Q: What does optB88-vdW give for CsRbTe (space group F-43m)?
A: The computed largest eigenvalue gap in the neighborhood of the Fermi level is 1.771 eV and the computed energy separation between the highest filled and lowest empty states is 1.771 eV.

Task: estimate the LDA result for an isolated sheet of Cr2Te2BrI (space group Pmm2) (1L).
Answer: computed E_gap 0.00 eV

Task: estimate the rev-vdW-DF2 result for HfSnPt2Se8 (space group P-1).
Answer: DOS within ~0.4 eV of E_F 0.199 states/eV per atom

Q: What does r2SCAN give for Ag at the Au position (site 4 of 5) in MgAu14Cu (space group P4/mmm) (1/28 substitution)?
A: The unit cell dimension a is 5.760 Å, the c lattice constant is 8.257 Å, the avg. dopant–NN distance (12 neighbors) is 2.862 Å and the change in cell volume per atom is -0.040 %.

Q: What does MACE-MPA-0 (machine-learned potential) give for V4CrMn (space group P4/mmm)?
A: The Voigt–Reuss–Hill shear modulus is 89.72 GPa, the VRH-averaged elastic modulus E is 237.9 GPa, the elastic modulus C11 is 403.6 GPa, the elastic modulus C12 is 150.6 GPa, the elastic modulus C13 is 144.2 GPa and the elastic modulus C33 is 368.7 GPa.

Task: estimate the SCAN+rVV10 result for neutral Co on the Al site in Co3Ga2Al (space group P4/mmm) (24-atom simulation cell, with respect to the elemental phases) (remark: doubtful: it includes the strain energy of another functional's geometry).
Answer: formation enthalpy 1.38 eV

Task: estimate the HSE06 result for the (100) facet of Ra2TeF2 (space group I4/mmm) (8.9 Å thin film).
Answer: electron affinity (EA) 1.59 eV

Q: What does r2SCAN give for the (100) facet of Fe2Ni5 (space group C2/m) (15.0 Å thin film)?
A: The magnetization M is 1.34 Bohr magnetons per atom.

Task: estimate the HSE12s result for Ti3Ni (space group Cmcm).
Answer: DOS within ~0.2 eV of E_F 0.558 states/eV per atom

Task: estimate the optB88-vdW result for the (010) facet of Sr4SbBr5 (space group C2/m) (9.2 Å thin film).
Answer: electron affinity (EA) 3.16 eV

Q: What does PBEsol+DMFT give for a neutral Ta monovacancy in Ta2WVS8 (space group Imm2) (24 atoms/cell)?
A: The largest long-lived d-shell local moment in the paramagnetic state is 0.343 Bohr magnetons and the instantaneous d-shell moment (maximum over sites) is 1.817 Bohr magnetons.

Task: estimate the HSE06 result for Na4Li4HfSnO8 (space group P-1).
Answer: strong-absorption edge at α = 10 × 10⁴ cm⁻¹ 5.441 eV, reflectance R at λ = 589 nm 6.866 %, refractive index at 589 nm 1.710, 589 nm extinction coefficient 0.000, refractive index at 193 nm 2.008 and 193 nm extinction coefficient 0.375

Task: estimate the r2SCAN result for the (10-10) facet of Mg2MnPd3 (space group P-3m1) (11.4 Å thin film) (remark: not the ground state).
Answer: specific surface energy 1.45 J m-2

Task: estimate the PBEsol result for Na substituting for Ca in Ca2Al2O5 (space group Ima2) (1 in 8) (remark: doubtful: the moment doesn't fit the electron count, so bands are partly filled on this k-mesh).
Answer: total magnetic moment per cell 0.778 Bohr magnetons and highest spin magnetic moment among all atomic sites 0.102 Bohr magnetons

Task: estimate the MS0 result for the (100) facet of PbFCl-type cerium oxychloride (4.0 Å thin film).
Answer: electron affinity (EA) 3.03 eV

Task: estimate the HSE06 result for a neutral Ti-on-K antisite (site 1 of 2) in K2TiWN4 (space group I-4) (40-atom cell) (remark: doubtful).
Answer: computed largest eigenvalue gap in the neighborhood of the Fermi level 1.752 eV

Q: What does PBEsol give for the (100) facet of MgZn2S3 (space group I-4m2) (5.8 Å thin film)?
A: The specific surface energy is 0.59 J m-2.

Q: What does HSE06 give for KCeSiS4 (space group P21) (remark: doubtful)?
A: The computed largest eigenvalue gap in the neighborhood of the Fermi level is 3.186 eV.
Measurements on KCeSiS4 (P21) find a band gap of 2.68 eV (powder, diffuse reflectance).

Task: estimate the HSE06 result for Hf3Zn3N (space group Fd-3m).
Answer: DOS within ~0.4 eV of E_F 0.492 states/eV per atom

Q: What does rigid-ion Morse (force field) give for Zr4Ti3SnO16 (space group Pmm2)?
A: The volume is 11.9 Å3/atom.

Q: What does PBEsol give for Au7CdInGa2 (space group C2)?
A: The density is 14.12 g cm⁻³, the average nearest-neighbour interatomic distance is 2.692 Å, the unit cell dimension a is 10.13 Å, the cell length b is 9.164 Å, the c lattice constant is 4.841 Å and the conventional-cell β is 114.0 °.

Q: What does PBEsol give for UCu2P2 (space group P-3m1) (remark: doubtful)?
A: The enthalpy of formation is -0.52 eV/atom.

Task: estimate the r2SCAN result for P at the Sb position (site 6 of 8) in In3AlSb4 (space group Cm) (1/16 substitution).
Answer: computed largest eigenvalue gap in the neighborhood of the Fermi level 0.325 eV and computed energy separation between the highest filled and lowest empty states 0.325 eV

Q: What does BLYP give for Sc at the Ti position in Hf2TiSiC4 (space group P3m1) (1/4 substitution) (remark: doubtful: it includes the strain energy of another functional's geometry)?
A: The substitution energy E_sub is 0.98 eV.